Calculated properties

Formula, Space group, System, Functional, Remark, Result, measured
MnB2GeO6, R-3, spins ferromagnetic, r2SCAN meta-GGA, -, volume 9.2 Å³ per atom, -
As2 Mg2 O8 Pb1, "R-3, rhombohedral", -, revM06, -, theoretical smallest direct gap 7.712 eV, -
Hf4 Mo1, "R-3m, rhombohedral", -, PET-OMat-S (machine-learned potential), -, formation energy 0.03 eV per atom, -
Mg2 S4 Si1, "P-3m1, trigonal", -, MACE-MPA-0 (machine-learned potential), -, shear modulus (Hill average) 22.28 GPa; Young's modulus (Hill average) 58.59 GPa; elastic constant C11 72.14 GPa; elastic constant C12 41.98 GPa; elastic constant C13 31.81 GPa; elastic constant C33 128.0 GPa, -
Cs2 I6 Ru1, "Fm-3m, cubic", -, r2SCAN meta-GGA, -, net magnetic moment 0.22 μB per atom, -
Mo3 Nb4 Ni2, "P-3m1, trigonal", "ε_[1-100] = -1.5%, uniaxial", r²SCAN+SOC, -, theoretical band gap 0.00 eV, -
Al2 As3 In3 N2, "R3m, rhombohedral", keeping the In3Al2N2P3 lattice, TASK, -, theoretical band gap 0.00 eV, -
Au1 Pt4 Zr5, "P4/mmm, tetragonal", -, r²SCAN+rVV10, -, theoretical band gap 0.00 eV, -
Fe13 Ga3, "Amm2, orthorhombic", P = 10 GPa, r2SCAN meta-GGA, -, volume 11.4 Å³ per atom, -
Cu2 Ge4 La3, "C2/m, monoclinic", -, r2SCAN meta-GGA, -, volume 22.4 Å³ per atom, -
Mg1 Pb2 Se3, "Immm, orthorhombic", +3% equibiaxial strain in (001), HSE06 hybrid DFT, -, longest distance from Se to its first shell of neighbours 3.164 Å; strain normal to the (001) plane -1.920 %, -
Mo1 Nb7, "I4/mmm, tetragonal", -, PBEsol+DMFT, -, largest lasting moment of a d shell in the paramagnet 0.136 μB; largest instantaneous moment of a d shell 1.759 μB; mass enhancement of the quasiparticles 1.112, -
Ba3 O4 Sn1, "Pmm2, orthorhombic", -, DFT (PBEsol), -, theoretical smallest direct gap 1.037 eV, -
Na2 Si1 Sr1 Te4, "I222, orthorhombic", -, r2SCAN meta-GGA, -, theoretical smallest direct gap 1.404 eV, -
B-Ta2O5, -, -2% equibiaxial strain in (100), r2SCAN meta-GGA, -, volume 11.7 Å³ per atom, unstrained Ta2O5 (Pmmm): volume = 12.73 Å³/atom (diffraction)
Hf1 Ta3 V4, "Cmmm, orthorhombic", -, MS-PBEl, -, density of states within about 0.2 eV of the Fermi level 1.815 states/eV per atom, -
Al12 Cr1, "Im-3, cubic", -, SevenNet-l3i5 (machine-learned potential), without LO-TO splitting, highest zone-center phonon frequency 315 cm⁻¹, -
Sc2GeO5, C2/c, -1% uniaxial strain along [010], WC, -, mean electron effective mass 1.03 electron masses, -
Mn1 Nb1 O3, "R-3, rhombohedral", -, PBEsol+DMFT, -, largest lasting moment of a d shell in the paramagnet 4.781 μB; largest instantaneous moment of a d shell 4.806 μB, -
Co2Pt3Ni2, R3m, -, EAM (force field), without LO-TO splitting, highest zone-center phonon frequency 293 cm⁻¹, -
AuSi4Sb2, C2/m, -2% biaxial strain in the (001) plane, r2SCAN meta-GGA, -, longest distance from Sb to its first shell of neighbours 2.916 Å; strain normal to the (001) plane 1.360 %, -
Cs2 Na1 O4 Sb1, "I-4, tetragonal", -, HSE06 hybrid DFT, -, volume 22.1 Å³ per atom, -
Ir1 Rh1 Sn4, "P4/mmm, tetragonal", -, HSE06 hybrid DFT, doubtful: it includes the strain energy of another functional's geometry, formation energy -0.47 eV per atom, -
Al3 In1 N2 P2, "Cmm2, orthorhombic", -, r2SCAN meta-GGA, -, formation energy -0.68 eV per atom, -